DFT results

Ag2Bi2O4Se2Zr in I4/mmm, tetragonal, under biaxial strain of -0.75% in the (001) plane
functional: HSE06 hybrid DFT
computed minimum direct band gap: 1.967 eV
median energy of optical excitations: 5.031 eV

C2H4O2SSe in Pc, monoclinic, at 3 gigapascals
functional: TM
mh* (harmonic average over directions): 1.307 m₀

Br6CdPb2 in P-31m, trigonal
functional: rev-vdW-DF2
formation energy from the elements: -1.11 eV per atom

As3OTaY2 in Immm, orthorhombic
functional: HSE06 hybrid DFT
near-Fermi-level density of states (DOS, window half-width ≈ 0.2 eV): 0.071 states/eV per atom
G_VRH: 49.61 GPa
Young's modulus (Voigt–Reuss–Hill average): 129.4 GPa
Voigt-Reuss-Hill Poisson ratio ν_VRH: 0.304
aggregate compressional wave velocity VP: 5.120 km/s
transverse wave speed cT in a polycrystalline solid: 2.716 km/s

MnO8Rh2W in Cmmm, orthorhombic, under biaxial strain of -2.4% in the (100) plane
functional: r2SCAN meta-GGA
cell volume per atom: 10.1 A^3/atom

Cd2Co5Fe in I4/mmm, tetragonal
functional: r2SCAN meta-GGA
magnetization M: 1.40 μB per atom

Cd5HfSc4 in P4/mmm, tetragonal
functional: MACE-MPA-0 (machine-learned potential)
lowest ω_opt(Γ) (< 0 if imaginary): 49.06 cm^-1

Mn4Ni5 in I4/mmm, +1.5% biaxial strain in the (001) plane
functional: r2SCAN meta-GGA
remark: not the ground state
magnetization M: 2.02 μB per atom

Nb3W2Mo3 in Immm, +1% biaxial strain in the (001) plane
functional: HSE06 hybrid DFT
computed energy band gap: 0.00 eV

Ba2CaLi4P4Sr in C2/m, monoclinic, -0.75% [100] uniaxial strain
functional: HSE06 hybrid DFT
computed energy band gap: 1.53 eV

N2SeZn4 in Cmcm, orthorhombic
functional: DFT-LDA
remark: doubtful: it includes the strain energy of another functional's geometry
formation energy from the elements: -0.16 eV per atom

AlRe2V3 in P4/mmm, tetragonal
functional: DFT (PBEsol)
lowest ω_opt(Γ) (< 0 if imaginary): 104.0 cm^-1

BaMgAl3 in I-4m2
functional: HISS
computed energy band gap: 0.00 eV

W in Pm-3n
functional: EAM (force field)
cell volume per atom: 15.2 A^3/atom
expt.: volume = 16.42 Å³/atom (diffraction)

Zr3W2 in I4/mmm
functional: r2SCAN+SOC
cell volume per atom: 19.8 A^3/atom

HfZr2N3 in P21/m
functional: rev-vdW-DF2
remark: doubtful: it includes the strain energy of another functional's geometry
formation energy from the elements: -1.97 eV per atom

BInN2 in P3m1, trigonal
functional: DFT-LDA
computed energy band gap: 0.00 eV

Ag2Fe in Pnma, orthorhombic
functional: DFT-LDA
near-Fermi-level density of states (DOS, window half-width ≈ 0.4 eV): 0.599 states/eV per atom
spin polarization near EF: -46.94 %
largest atomic spin magnetic moment: 2.694 μ_B

Cu3AgPb2S4Se2 in P1
functional: DFT (PBEsol)
cell volume per atom: 22.5 A^3/atom

CrCoFe6 in I4/mmm
functional: DFT-LDA
remark: doubtful; without LO-TO splitting
highest phonon wavenumber at q = 0 (without LO–TO splitting): 323 cm^-1

Sc2GeO5 in C2/c, -2% uniaxial strain along [010]
functional: SG4
electron effective mass m*: 0.93 m₀

BiInO3 in P2/m, monoclinic
functional: DD-RSH-CAM
computed energy band gap: 3.24 eV

MnFeCo16 in C2/m
functional: r2SCAN meta-GGA
computed energy band gap: 0.00 eV

AuNi9Pb2 in P4/mmm, tetragonal
functional: r2SCAN meta-GGA
cell volume per atom: 13.0 A^3/atom

CaI6InPbTl in R3, rhombohedral
functional: PET-OMat-S (machine-learned potential)
G_VRH: 3.96 GPa
Young's modulus (Voigt–Reuss–Hill average): 10.90 GPa
elastic constant C11: 20.00 GPa
elastic constant C12: 15.24 GPa
elastic constant C13: 11.76 GPa
elastic constant C33: 17.28 GPa

Au6In2Pd in C2/m, monoclinic
functional: BLYP
near-Fermi-level density of states (DOS, window half-width ≈ 0.2 eV): 0.275 states/eV per atom

Hf2Rh3RuZr2 in P1, triclinic
functional: vdW-DF3-opt2
near-Fermi-level density of states (DOS, window half-width ≈ 0.4 eV): 0.505 states/eV per atom

AgBiIn2Se2 in I-4m2, tetragonal
functional: DFT (PBEsol)
bulk modulus B0: 46 GPa

Cu2SnP2 in I-42d
functional: PET-OMAD-S (machine-learned potential)
formation energy from the elements: 0.06 eV per atom

InS2Sc4Se in P2/m, monoclinic
functional: r2SCAN meta-GGA
cell volume per atom: 20.0 A^3/atom

β-Al2O5Ti, under biaxial strain of -1.2% in the (001) plane
functional: DFT (PBEsol)
mh* (harmonic average over directions): 1.085 m₀
strain energy: 3.851 meV per atom
average in-plane stress (tensile positive): -4.817 GPa

CdIrLi2 in I4/mmm
functional: DFT (PBEsol)
cell volume per atom: 14.5 A^3/atom